DFT results

| Compound | Symmetry | Theory | Calculated band gap [eV] | expt. |
|---|---|---|---|---|
| CdZnSSe | Pmm2 | PBE0 | 2.7 | Cd0.5Zn0.5S0.5Se0.5 (wurtzite, P63mc): band gap = 2.45 eV (film, 300 K, optical transmission) |